DFT results

Y2OsAgC (P4/mmm, tetragonal) by r²SCAN -> near-Fermi-level density of states (DOS, window half-width ≈ 0.2 eV) 0.416 states/eV per atom
cadmium cyanamide (CdCN2) (R-3m, rhombohedral), +0.75% [1-100] uniaxial strain by PBEsol -> cell parameter a 3.553 Å, c lattice constant 14.51 Å, D_calc 4.812 g cm⁻³, ⟨dNN⟩ 1.517 Å, shortest N nearest-neighbour distance 1.236 Å, longest N–X distance (X = first-shell neighbor) 1.236 Å [experiment: unstrained CdCN2 (R-3m): a = 3.532, c = 14.555 Å (diffraction)]
AlNb4 (C2/m, monoclinic) by PET-OMat-S (machine-learned potential) -> frequency of the lowest Γ-point optical mode (negative values denote imaginary frequencies) 96.50 cm^-1
ordered Sr0.25Ca0.75Cl2 (Pm-3m, cubic) by PBEsol -> ΔHf -2.4 eV/atom